Simulation summary

* Pt$_{2}$PbO$_{4}$ in P$\bar{1}$: PBEsol a-axis lattice constant 5.560 Å, b-axis length 6.127 Å, unit-cell edge length c 6.651 Å; vs experimental value: a = 6.116, b = 6.65, c = 5.55 Å (powder X-ray diffraction, on the paper's own axes)
* AuAg$_{9}$In$_{2}$ in P4/mmm: r²SCAN a-axis lattice constant 4.183 Å, unit-cell edge length c 12.37 Å
* HfNbN2 in P-3m1: LDA a-axis lattice constant 3.019 Å, unit-cell edge length c 10.83 Å
* IrCo$_{3}$ in Cmmm: PBEsol a-axis lattice constant 5.064 Å, b-axis length 7.076 Å, unit-cell edge length c 2.562 Å
* WReS$_{3}$Te in P2$_{1}$/m: r2SCAN+rVV10 a-axis lattice constant 5.675 Å, b-axis length 3.199 Å, unit-cell edge length c 13.20 Å
* GaPSe$_{4}$ in I$\bar{4}$: PBE a-axis lattice constant 5.972 Å, unit-cell edge length c 9.387 Å, theoretical density 4.132 g/cm³, mean NN distance 2.277 Å, smallest interatomic separation 2.240 Å
* 4H-SiC, $\mathrm{Sb_{Si}}$ (site 1 of 2), substitution level 1/16: r²SCAN a-axis lattice constant 3.111 Å, unit-cell edge length c 10.16 Å, ⟨d⟩ from the doped site to its 4 NNs 2.065 Å, volumetric strain based on volume per atom 3.070 %
* BN in P$\bar{6}$m2: rVV10 a-axis lattice constant 2.516 Å, theoretical density 2.285 g/cm³, mean NN distance 1.453 Å, average spacing between neighboring layers 3.289 Å; vs experimental value: a = 2.504, c = 6.674 Å (α-BN, graphite type); BN (phase not stated): density 2.25 g/cm³ (ceramic, 0 to 5% porosity)
* AlBN$_{2}$ in R3m: PBE a-axis lattice constant 2.866 Å, unit-cell edge length c 14.06 Å, theoretical density 3.276 g/cm³, mean NN distance 1.650 Å, smallest interatomic separation 1.524 Å
* ordered BiSbSe$_{1.5}$Te$_{1.5}$ in Pm: PBE+D3(BJ) a-axis lattice constant 7.287 Å, b-axis length 4.203 Å, unit-cell edge length c 10.03 Å, theoretical density 7.130 g/cm³, mean NN distance 2.945 Å, interaxial angle β in the conventional cell 103.7 degrees
* hexagonal InN: r²SCAN a-axis lattice constant 3.548 Å, unit-cell edge length c 5.722 Å; vs experimental value: a = 3.548 Å (wurtzite, 298 K)
* Ag6InSn in Pmm2, Ge substituting for In, 1 in 4: PBE a-axis lattice constant 3.042 Å, b-axis length 9.571 Å, unit-cell edge length c 5.396 Å, ⟨d⟩ from the doped site to its 12 NNs 3.039 Å, volumetric strain based on volume per atom -0.898 %